Computed values

compound  space group  case  measured  functional  remark  result
orthorhombic Ho2SeS2  Immm  temperature: 300, mass of: Se, mass: 300.0  -  Boltzmann equation in r2SCAN, with Se's mass set to 300  -  average lattice thermal conductivity at 300 K (BTE, r2SCAN) with the atomic mass of one element changed 6.19 W m-1 K-1; lattice thermal conductivity along the most conductive direction at 300 K (BTE, r2SCAN, atomic mass of one element changed) 7.90 W m-1 K-1; lattice thermal conductivity along the least conductive direction at 300 K (BTE, r2SCAN, one element's atomic mass modified) 4.05 W m-1 K-1; r2SCAN-BTE phonon thermal conductivity anisotropy factor (highest/lowest direction) at 300 K after changing the atomic mass of one element 1.95; κ_lat (avg., isotopically pure, 300 K, r2SCAN-BTE, mass of one element modified) 6.35 W m-1 K-1; mean relative phonon linewidth at 300 K (BTE, r2SCAN, one element's mass changed) 1.44 %
chalcopyrite lithium gallium ditelluride  I-42d  -  band gap = 2.41 eV (chalcopyrite, single crystal, 298 K)  DD-r2SCANH with spin-orbit coupling  -  calculated band gap E_g 2.6 eV
trigonal Sc2C (discandium carbide)  P-3m1  -  -  r2SCAN+D4  -  maximum atomic magnetic moment μ_max 0.10 μ_B; magnetization 0.00 T; absolute spin polarisation at the Fermi level 0.00 %; energy change from FM to the most stable non-FM ordering -26 meV per magnetic atom
triclinic CdRuO4  P-1  -  -  r2SCAN  -  average volume per atom 12 Å³/atom
monoclinic ordered ZrSe1.5S1.5  Pm  (10-3)-oriented surface  -  r2SCAN+rVV10  -  surface energy per unit area 0.3 J/m^2
orthorhombic MgPd2Si  Cmcm  -  -  r2SCAN+rVV10  -  average volume per atom 15 Å³/atom
rhombohedral Ca10Al6Ge9  R-3m  -  -  HSE06  -  calculated band gap E_g 0.2 eV
tetragonal Zr2Ga  I4/mcm  (103)-oriented surface  -  r2SCAN  -  workfunction 3.6 eV
trigonal HfTa3C2  P-3m1  -  -  r2SCAN, quasi-harmonic to first order  -  average linear CTE at 300 K (r2SCAN) 4.6 ppm/K; average linear thermal expansion coefficient from 300 to 1000 K calculated with r2SCAN 5.13 ppm/K; average Grüneisen parameter at 300 K (r2SCAN) 1.34; (∂P/∂T)_V at 300 K (r2SCAN) 3.15 MPa/K
orthorhombic ordered Hf0.5Zr0.5CuGa  Pmc2_1  -  -  r2SCAN  the magnetic order is undecided  magnetic moment 0.1 μ_B/atom
SmCoSi  P4/nmm  -  -  r2SCAN  -  rigidity modulus 48 GPa; Young's modulus E 120 GPa
hcp hafnium metal  -  -  volume = 22.38 Å³/atom (diffraction)  r2SCAN  -  average volume per atom 22 Å³/atom
MnP-type palladium monogermanide  -  -  -  r2SCAN  -  electrical resistivity of a square nanowire 8 nm wide at 300 K (r2SCAN) 24.3 μΩ cm
V2Cu  I4/mmm  -  -  LDA  -  volumetric mass density 7.46 g/cm³; E_hull (compound itself excluded from the hull) 201 meV atom⁻¹; DOS at E_F 1.83 per eV per atom
CaMgF4  C2/c  (021) surface  -  r2SCAN  -  surface energy per unit area 0.5 J/m^2
monoclinic InTe5  Cm  (10-1)-oriented surface  -  r2SCAN+rVV10  perhaps lowered by a distortion  surface energy per unit area 0.3 J/m^2